DFT results

We ran PBEsol on a Pt_Cu center in CuF3 (Im-3, #204) (1 in 8) and found that its electronic density of states near the Fermi level (within about 0.4 eV) is 0.520 states/eV per atom. When Ti5V3N2 (I4/mmm, #139) is calculated with PBEsol, the transverse elastic wave velocity in the polycrystal is 4.282 km s⁻¹ and the θD from the mean sound velocity is 602.2 K. When a (110) film of Cu4Al (about 12 Å thick ({210} on the underlying cubic axes), with Ir for the outermost Cu) is calculated with optPBE-vdW, the work function is 4.96 eV. When the (110) V2Ru2Ga surface (Cmcm, #63) (11.9 Å film) is calculated with LDA, the electronic density of states near the Fermi level (within about 0.2 eV) is 0.750 states/eV per atom. We ran PBEsol on the (001) surface of Nb2W8Mo (C2/m) (20.5 Å film) and found that its γ_surf is 3.82 J/m². We ran HSE06 on the (010) K2PbSn2Se4 surface (C2/m, #12) (4.2 Å film) and found that its average nearest-neighbour interatomic distance is 2.687 Å, its slab thickness between the outermost nuclei is 4.313 Å and its shortest interatomic distance is 2.529 Å. When the (101) FeIn2S4 surface (I-42m, #121) (9.9 Å film) is calculated with LDA, the magnetic moment is 0.57 μB/atom. When a Re_Ta center (site 3 of 3) in 4Ha-TaSe2 (1 in 12) is calculated with rVV10, the substitution energy is 1.00 eV. When a neutral Si-on-Mg antisite in MgRuCoSi (F-43m) (32-atom cell, from the pure elements) is calculated with PET-OMat-S (machine-learned potential), the energy of formation is -1.80 eV. We ran r2SCAN on a Ta_Fe^{0} center in Mg2FeTaO6 (R3, #146) (40-atom cell) (remark: not the ground state) and found that its total spin magnetic moment of the cell is 13 μ_B and its largest atomic spin magnetic moment is 3.659 μ_B. When a neutral Te vacancy in a sheet of Ti2SiAsTe2 (24-atom cell) is calculated with r²SCAN+rVV10 (remark: doubtful), the work function is 4.67 eV. When Nb2MoSe4Te2 (P3m1) is calculated with PBEsol+DMFT, the highest long-lived on-site d-electron moment in the paramagnetic (PM) phase is 0.320 μ_B and the largest instantaneous d-electron local moment is 1.800 μ_B. We ran HISS+SOC on a freestanding sheet of SnZrBr6 (C2/m, #12) (2 layers) (remark: doubtful) and found that its CBM effective mass is 0.60 m_0. We ran PBEsol on the (100) surface of LaBi2Sb2 (Cmcm) (9.0 Å film) and found that its electronic density of states near the Fermi level (within about 0.2 eV) is 0.609 states/eV per atom. We ran r2SCAN on the (11-20) CoPtNiAl surface (R3m, #160) (6.7 Å film) (remark: doubtful) and found that its work function is 4.68 eV. We ran PBEsol on the (11-20) Na4AgCl5 surface (R-3m, #166) (4.0 Å film) and found that its electron affinity is 2.55 eV. We ran PBEsol on ZrMn6Ge6 (P6/mmm) and found that its electronic density of states near the Fermi level (within about 0.4 eV) is 0.592 states/eV per atom, its spin polarization P close to the Fermi level is 6.40 % and its largest atomic spin magnetic moment is 1.997 μ_B. In experiments on it, the ordered moment is 2.06 μB (for Mn, 300 K, neutron powder diffraction). We ran PET-OMat-S (machine-learned potential) on a Cr_Mo center in γ-MoC (1 in 18) and found that its substitution energy is 0.68 eV. When the (010) PbCd2SeTe2 surface (Cm, #8) (9.0 Å film) is calculated with HSE06, the γ_surf is 0.20 J/m². When a neutral B interstitial in Sr5Al5Sn (P-6m2) (44-atom cell) is calculated with HSE12s, the electronic density of states near the Fermi level (within about 0.4 eV) is 0.292 states/eV per atom. When the (110) Mg2SeTe surface (P4/mmm, #123) (17.1 Å film) is calculated with SevenNet-0 (machine-learned potential), the γ_surf is 0.13 J/m². We ran PBEsol+DMFT on a neutral Ru-on-Ir antisite in La2RuIrP2O2 (P-4m2) (32-atom cell) and found that its highest long-lived on-site d-electron moment in the paramagnetic (PM) phase is 0.075 μ_B and its largest instantaneous d-electron local moment is 1.443 μ_B. We ran MACE-MPA-0 (machine-learned potential) on HfZr3Nb2V2N8 (P1, #1) and found that its volume is 11.2 Å3/atom. We ran r2SCAN on a Sb_i^{0} center in SnSb11 (P3m1, #156) (48-atom cell) and found that its largest displacement of a host atom is 1.622 Å. We ran PBEsol on the (100) TiMoN surface (P4/nmm, #129) (4.6 Å film) and found that its work function is 3.68 eV. When Ta2Nb2Ru5Co (Cm) is calculated with HSE06, the electronic density of states near the Fermi level (within about 0.4 eV) is 0.304 states/eV per atom. When the (100) surface of Ca2CdAs2 (Cmc21) (8.6 Å film) is calculated with LDA, the valence band maximum below the vacuum level is 4.19 eV. When the (11-20) layered hexagonal MgMoN2 surface (5.8 Å film) is calculated with MS1 (remark: doubtful: it includes the strain energy of another functional's geometry), the γ_surf is 3.21 J/m². When a V_Te^{0} center (site 1 of 7) in Hg2Zn5Te7 (R3m, #160) (42-atom cell, from the pure elements) is calculated with r2SCAN, the energy of formation is 1.95 eV. When Ti2TaSi6 (C222, #21) is calculated with PBEsol, the bulk modulus B is 169 GPa. When an Ag_Pd center in LaPdP (P63/mmc, #194) (1 in 8) is calculated with r2SCAN, the unit-cell edge length a is 4.274 Å, the cell parameter along the c axis is 8.094 Å, the average nearest-neighbor distance at the 3-coordinate dopant site is 2.503 Å and the volume change per atom is 0.974 %. We ran OFR2 on a V_Si^{0} center (site 4 of 4) in Zr3NbSi4C8 (Pm, #6) (32-atom cell) (remark: doubtful: the average over energy may be far from the value at the Fermi level itself, and can even change the other way) and found that its electronic density of states near the Fermi level (within about 0.4 eV) is 0.213 states/eV per atom.